formula, symmetry, functional, volume [Å³ per atom], observed
monoclinic Ti2PdGe2, C2/m, r2SCAN meta-GGA, 16.0, -
monoclinic SrLaI4, C2/c, r2SCAN+rVV10, 38.8, volume = 38.87 Å³/atom (diffraction)
tetragonal Rb2TeBr6, I4/m, r2SCAN+rVV10, 34.1, -
BaMgAu2Sn, I-4m2, r2SCAN meta-GGA, 25.6, -
hexagonal FeCo6Ga, P-6m2, r2SCAN meta-GGA, 11.2, -
cubic Zr6Ru7Al16, Fm-3m, r2SCAN meta-GGA, 16.0, -
triclinic Rb2UBrCl6, P1, r2SCAN+U, 41.0, -
tetragonal Ti4MoCu, P4/mmm, r2SCAN meta-GGA, 15.7, -